- BaSr2ZnSi2O8 (P-3m1), -2.25% biaxial strain in the (11-20) plane: PET-OMat-S+D3(BJ) (machine-learned potential) atomic volume 13 Å³ per atom
- HgZnSn2Sb4 (I-4): DFT-PBEsol C44 25.71 GPa, VRH Poisson's ratio 0.310, longitudinal wave speed c<sub>L</sub> in a polycrystal 3.378 km/s, isotropic aggregate V<sub>S</sub> 1.773 km/s, Debye temperature Θ<sub>D</sub> from the average sound velocity 184.8 K
- tetragonal Ag<sub>2</sub>InBSe<sub>4</sub> (I-4): hybrid DFT (HSE06) atomic volume 24 Å³ per atom
- monoclinic ordered Cd<sub>0.8</sub>Hg<sub>0.2</sub>S<sub>0.2</sub>Se<sub>0.2</sub>Te<sub>0.6</sub> (Cm): DFT (r2SCAN) electron effective mass 0.07 m_e
- TiMnRhPb (F-43m): hybrid DFT (HSE06) longitudinal wave speed c<sub>L</sub> in a polycrystal 5.318 km/s, isotropic aggregate V<sub>S</sub> 2.959 km/s, Debye temperature Θ<sub>D</sub> from the average sound velocity 395.4 K
- tetragonal LiCu<sub>2</sub>SbS<sub>4</sub> (I-42m): vdW-DF3-opt1 ΔE<sub>mix</sub> vs. I-42m Cu<sub>3</sub>SbS<sub>4</sub> and I-42m Li<sub>3</sub>SbS<sub>4</sub> 6.186 meV atom⁻¹
- zinc-blende GaN: DFT-PBEsol atomic volume 11 Å³ per atom; vs expt.: GaN (P63mc): volume 11.52 Å³/atom (diffraction)
- AlB2-type ZrB<sub>2</sub>, -0.5% biaxial strain in the (10-10) plane: hybrid DFT (HSE06) calculated energy gap 0.0 eV